Computed values

Formula & Space group & Case & Method & Remark & Result & observed \\
\hline
electron-attachment-induced fragmentation of vapor-phase IrCl(NH₂) into Ir(NH₂)⁻ and neutral Cl & - & - & CCSD(T)//ωB97X-D3(BJ) & not checked against measurements; a ground state's spin is unsure; spin-contaminated & thermochemical threshold energy at 0 K 2.80 eV & - \\
gas-phase dissociative electron attachment e⁻ + AgMe → Ag⁻ + CH3 & - & - & CCSD(T)//ωB97X-D3(BJ) & not checked against measurements & thermochemical threshold energy at 0 K 0.57 eV & - \\
single bromine atom substituted into the tungsten lattice 4.4 Å beneath the (110) face & - & - & BEEF-vdW on rescaled rev-vdW-DF2 geometries & the same calculation in rev-vdW-DF2 missed its lab check on pure metals & substitution energy (Br taken from gaseous HBr minus ½ H2, W returned to solid W) 5.25 eV & - \\
acetic acid adsorbed on bare anatase TiO2(101) & - & coverage 0.86 per nm², intact & r²SCAN+rVV10 & - & shortest bond from adsorbate O to surface Ti 2.09 Å; shortest hydrogen bond (O-H···O, from the adsorbate's H to the acceptor) 1.56 Å; largest change in C-O bond length on adsorption -0.059 Å; largest change in O-H bond length on adsorption 0.049 Å; largest change in C-C bond length on adsorption -0.008 Å & - \\
SiCl$_4$ on the bare p(2×2)-reconstructed Ge(100) surface with buckled dimers & - & coverage 0.78 per nm², reacted: split into SiCl3 (on Ge) and Cl (on Ge), 1 Si-Cl bond opened & rev-vdW-DF2//r²SCAN+rVV10 & the same calculation in r2SCAN+rVV10 missed its lab check; other products may be lower & reactive adsorption energy from the gas (negative if exothermic) -1.49 eV & - \\
the aqueous cleavage of the Si-O bond of Si(OSiH3)(OH)2-OSiH3 (a cluster model of SiO2) by H2F3⁻ & - & 3 further explicit waters, etchant at 1 mol/L, associative path & PBE0-D3(BJ)/SMD//B3LYP-D4 & this method missed its lab check & Gibbs energy of the reactant complex relative to the separated reactants (25 °C) 8.1 kJ/mol; Gibbs energy of the first transition state relative to the separated reactants (Si-F forms, 25 °C) 57.6 kJ/mol; Gibbs energy of the intermediate relative to the separated reactants (adduct, 25 °C) 33.4 kJ/mol; Gibbs energy of the second transition state relative to the separated reactants (Si-O breaks and 2 H transfers, 25 °C) 42.5 kJ/mol; Gibbs energy of the product complex relative to the separated reactants (25 °C) 8.9 kJ/mol & - \\
HfRh3 & Pm-3m & - & RPBE & - & lattice constant a 3.972 Å & a = 3.912 Å (experimental value quoted from earlier work) \\
SiH(NH$_2$)$_2$–NHSiH$_3$ + HF reaction in water (Si–N cleavage, cluster model of H-rich nitride or polysilazane) & - & explicit solvation by 3 further H2O, 1 mol dm⁻³ etchant, by an associative mechanism & DLPNO-CCSD(T)/CBS//B3LYP-D4 plus ωB97M-V/SMD solvation & this method missed its lab check; in ωB97M-V/SMD it lies below a neighboring minimum, so is no barrier from that side & Gibbs energy of the second transition state relative to the separated reactants (H transfer, 25 °C) -4.6 kJ/mol; Gibbs energy of the fourth transition state relative to the separated reactants (H transfer, 25 °C) -25.3 kJ/mol & - \\
a-SiO$_2$ with a surface OH coverage of 4.1 per nm² & - & reaction O-[C3H9Si]* + Ru(EtCp)2 → O-Ru(EtCp)* + [C3H9Si]EtCp (Ru(EtCp)2 = bis(ethylcyclopentadienyl)ruthenium) at a full inhibitor layer of hexamethyldisilazane (bound by SiMe3(NHSiMe3) + H* → SiC3H9* + SiC3H11N; 2.8 per nm²), less one molecule per cell,, surface cell area 1.45 nm² & r²SCAN+rVV10 & not checked against measurements; one patch of a glass that a learned potential made; the slab has a lower form & reaction energy (from the separated reactants to the adsorbed products) 2.67 eV & - \\
gaseous SiF3I & - & - & PBE0-D3(BJ) & - & Si-F distance (centre to ligand) 1.570 Å; Si-I distance (centre to ligand) 2.384 Å; intrinsic atomic orbital charge on the central Si 1.75 e; Bader charge on the central Si 3.12 e & - \\
a-Ta$_2$O$_5$ with a surface OH coverage of 4.7 per nm² & - & reaction O-H* + MoCl5 → O-MoCl4* + HCl at a full inhibitor layer of bis(dimethylamino)dimethylsilane (bound by SiMe2(NMe2)2 + H* → SiC4H12N* + C2H7N; 3.1 per nm²), less one molecule per cell,, surface cell area 1.27 nm² & r²SCAN+rVV10 & not checked against measurements; one patch of a glass that a learned potential made; other bonds change too; the slab has a lower form & reaction energy (from the separated reactants to the separated products) -0.92 eV & - \\
graphene with an adsorbed Sn_4 cluster & - & lowest-energy geometry found, no chemical reaction with the support & rev-vdW-DF2 & the same calculation in r2SCAN+rVV10 missed its lab check; the program warned about an electronic state & binding energy per atom against free atoms (positive if bound) 2.47 eV & - \\